First-principles data

[PBE] monoclinic Sn2Si3C5 (Cm, no. 8), -1.2% uniaxial strain parallel to [010]: mean atomic volume = 12.5 Å3/atom
[PBEsol] monoclinic TiPt3Si3Ge (Pm, no. 6), +1% uniaxial strain parallel to [010]: cell length a = 5.569 angstrom, cell parameter along the b axis = 3.605 angstrom, length of lattice vector c = 6.148 angstrom, crystallographic density Dx = 10.63 g/cm3, mean nearest-neighbour (NN) spacing = 2.448 angstrom, min. Ti–1NN distance = 2.517 angstrom
[PBE] cubic ZrC (Fm-3m, no. 225), lattice fixed to that of TiC: mean nearest-neighbour (NN) spacing = 2.167 angstrom, mean distance d_avg of the 6 nearest atoms from the Zr site = 2.167 angstrom
[r2SCAN] orthorhombic HfZrSi2O8 (C222, no. 21) (remark: without LO-TO splitting): highest phonon wavenumber at q = 0 (without LO–TO splitting) = 905 cm^-1 [measured: HfZrSi2O8 (alloy, I41/amd): highest zone-centre phonon = 1014 cm⁻¹ (Raman spectroscopy)]
[PW91] monoclinic Li2NiZrO4 (C2/m, no. 12): computed Eg = 1.31 eV
[SevenNet-0 (machine-learned potential)] monoclinic InGa3Al2N6 (Cm, no. 8), under biaxial strain of -0.75% in the (001) plane: total energy per atom referenced to zero strain = 1.612 meV per atom, average of the two in-plane principal stresses (tension taken as positive) = -2.889 GPa
[PBE] wurtzite SiGe (P63mc, no. 186), +2.4% (10-10) biaxial strain, out-of-plane dimension fixed (remark: without LO-TO splitting): highest phonon wavenumber at q = 0 (without LO–TO splitting) = 383 cm^-1 [measured: Si0.5Ge0.5 (diamond-type random alloy, Fd-3m): highest zone-centre phonon = 490 cm⁻¹ (film, 300 K, Raman scattering)]
[GFN1-xTB (tight binding)] GeSi3C4 (P3m1), +0.75% uniaxial strain along [0001]: CBM effective mass = 0.60 m_e
[RPBE] tetragonal NiCu2Zn (P4/mmm, no. 123), under biaxial strain of -1% in the (001) plane: computed Eg = 0.00 eV
[rev-vdW-DF2] hexagonal WReS4 (P-6m2, no. 187): mean density of states in a window of roughly ±0.2 eV centred on EF = 0.575 states/eV per atom, spin polarization near the Fermi level = 12.04 %, highest spin moment of any atom = 0.313 μ_B
[PBEsol] Ti3Mo3Si5 (Cm), at 3 GPa: mean density of states in a window of roughly ±0.4 eV centred on EF = 0.661 states/eV per atom
[PET-MAD-S 1.6 (machine-learned potential)] rock-salt CdSe: mean atomic volume = 22.9 Å3/atom [measured: CdSe (P63mc): volume = 28.05 Å³/atom (diffraction)]
[PBE+D3(BJ)] trigonal SnSeTe (P3m1, no. 156): crystallographic density Dx = 6.648 g/cm3, mean nearest-neighbour (NN) spacing = 2.897 angstrom, cell length a = 4.129 angstrom, length of lattice vector c = 5.503 angstrom, mean distance d_avg of the 6 nearest atoms from the Sn site = 2.917 angstrom
[r2SCAN+rVV10] trigonal Hg2SSe (P3m1, no. 156), under biaxial strain of -2.25% in the (0001) plane: mean atomic volume = 26.9 Å3/atom
[SevenNet-l3i5 (machine-learned potential)] orthorhombic LaZrNO2 (Pmma, no. 51): mean atomic volume = 14.8 Å3/atom
[r2SCAN] cubic Li2AgIn (F-43m, no. 216): mean density of states in a window of roughly ±0.2 eV centred on EF = 0.309 states/eV per atom, Fermi velocity averaged over the Fermi surface = 10.82 10⁵ m/s, Voigt–Reuss–Hill shear modulus = 21.45 GPa, VRH-averaged elastic modulus E = 56.10 GPa, elastic modulus C11 = 59.43 GPa, elastic modulus C12 = 43.19 GPa